First-principles data

Compound & Space group & Case & expt. & Method & Remark & Highest-frequency Γ mode without LO–TO splitting [cm^-1] \\
\hline
BiTaSe4 & Cmmm & - & - & MACE-MPA-0 (machine-learned potential) & without LO-TO splitting & 216 \\
ThZn4C4 & I4/m & - & - & PET-OMat-S (machine-learned potential) & without LO-TO splitting & 531 \\
Ni3Cd3Se4 & Pm & - & - & PET-OMat-S (machine-learned potential) & without LO-TO splitting & 266 \\
RhCo3 & Cmmm & - & - & DFT (PBE) & without LO-TO splitting & 243 \\
GaAl4BN6 & P3m1 & - & - & PET-OMat-S (machine-learned potential) & without LO-TO splitting & 1103 \\
zinc-blende SiGe & F-43m & under uniaxial strain of +2% in the [111] direction, other dimensions fixed & Si0.5Ge0.5 (diamond-type random alloy, Fd-3m): highest zone-centre phonon = 490 cm⁻¹ (film, 300 K, Raman scattering) & GFN1-xTB (tight binding) & without LO-TO splitting & 324 \\
Li6CoPb2 & P-62m & - & - & PET-OMat-S (machine-learned potential) & without LO-TO splitting & 340 \\
zinc-blende GaN & F-43m & +2.4% biaxial strain in the (001) plane & unstrained GaN (F-43m): highest zone-centre phonon = 552 cm⁻¹ & DFT (PBEsol) & without LO-TO splitting & 521 \\